DFT results

Calculations on SrGaN (P4/nmm) with MACE-MPA-0 (machine-learned potential) yield a mean atomic volume of 19.3 Å³/atom.
With GFN1-xTB (tight binding), we obtain for GaAl4As4P (I-4m2) a mean atomic volume of 22.0 Å³/atom.
With r²SCAN, we obtain for Y2S2Se (Immm) a mean atomic volume of 27.7 Å³/atom.
With GGA-PBEsol, we obtain for CaZnVO4 (Imma) a Poisson's ratio (Hill) of 0.310, a longitudinal sound velocity vl (polycrystalline) of 5.894 km s⁻¹, a polycrystalline shear wave velocity of 3.093 km s⁻¹ and an elastic Debye temperature θD of 450.1 K.
With GGA-PBEsol, we obtain for Pb2HgSn3Se6 (C2/m) (-3% uniaxial strain along [010], other dimensions held) an energy relative to the unstrained structure of 4.741 meV per atom and a longitudinal stress in uniaxial tension (+) or compression (−) of -1.960 GPa.
Calculations on MoSi2-type Ti2Zn (I4/mmm) with GGA-PBEsol yield a lowest zone-centre optic mode frequency (negative when imaginary) of 191.9 1/cm, a phonon-limited basal-plane resistivity at 300 K of 47.60 micro-ohm cm, an e-ph resistivity at 300 K (I ∥ c) of 51.28 micro-ohm cm, an electron-phonon interaction constant lambda of 0.673 and an electronic mean free path at T = 300 K of 2.279 nm.
With GGA-PBEsol, we obtain for ordered MgHf0.5Zr0.5Pt2 (P4/mmm) a mean atomic volume of 16.9 Å³/atom.
With r²SCAN, we obtain for Fr2ZnF5 (P4/mmm) a mean atomic volume of 22.7 Å³/atom.
With r²SCAN, we obtain for HfTiVSi6 (Cm) a mean atomic volume of 14.2 Å³/atom.
With GGA-PBEsol, we obtain for Li2BaSrSb2 (P-4m2) a mean atomic volume of 34.8 Å³/atom.
Calculations on HgGa2SnAs4 (I-42m) with GGA-PBEsol yield an enthalpy of formation of -0.14 eV per atom.
Calculations on ZnGa2Te4 (zinc gallium telluride) (P-42m) (on the lattice of ZnAl2Te4) with r²SCAN (remark: doubtful) yield a direction-averaged optical dielectric constant of 9.133 and a static refractive index n(0) averaged over directions of 3.022.
With DFT-LDA, we obtain for YBiO4 (P2/c) (remark: doubtful) a mean atomic volume of 12.7 Å³/atom.
With WC, we obtain for Cu6Ga2N (Fm-3m) a computed band gap of 0.00 eV.
With GGA-PBEsol, we obtain for CaVO2H (P4/mmm) (remark: not the ground state; doubtful) a computed band gap of 0.00 eV.
With r²SCAN, we obtain for Si6C3SnGe2 (Fmm2) a mean atomic volume of 17.1 Å³/atom.
With SevenNet-0 (machine-learned potential), we obtain for Zr3BN (R32) a lowest zone-centre optic mode frequency (negative when imaginary) of 100.9 1/cm.
Calculations on CoPd5 (P-62m) with GGA-PBEsol yield a density of electronic states g(E) within roughly 0.2 eV on either side of the Fermi level of 1.383 states/eV per atom, a spin polarization near the Fermi level of -71.55 %, a polycrystalline shear modulus in the Voigt-Reuss-Hill approximation of 59.70 GPa, an E_Hill of 163.2 GPa, an elastic stiffness constant C11 of 305.1 GPa and an elastic stiffness constant C12 of 161.6 GPa.
Calculations on V3Se2 (I4/mmm) (on the lattice of V3S2) with rVV10 yield a lowest zone-centre optic mode frequency (negative when imaginary) of 80.69 1/cm.
With GGA-PBEsol, we obtain for CdCN2 (R-3m) (+1.6% biaxial strain in the (11-20) plane) a computed direct gap Eg,dir of 2.342 eV.
With optB86b-vdW, we obtain for Rb2PdH4 (P42/mnm) a mean atomic volume of 20.4 Å³/atom. In experiments on it, the volume is 20.60 Å³/atom (diffraction).
Calculations on ThNBr (P4/nmm) (-1.5% biaxial strain in the (001) plane) with DFT-LDA (remark: doubtful: it relaxed to a cell whose proportions differ from the given one's by over 8%; without LO-TO splitting) yield a highest Γ-point phonon frequency of 577 1/cm.
Calculations on FeSi-type manganese monosilicide (+2.25% biaxial strain in the (001) plane, other dimensions held) with r²SCAN yield a lowest zone-centre optic mode frequency (negative when imaginary) of 180.1 1/cm.
With GGA-PBEsol, we obtain for HgZn5S4Te2 (R3) (+3% shear strain between [11-20] and [0001]) an energy relative to the unstrained structure of 1.378 meV per atom and a shear stress of 0.642 GPa.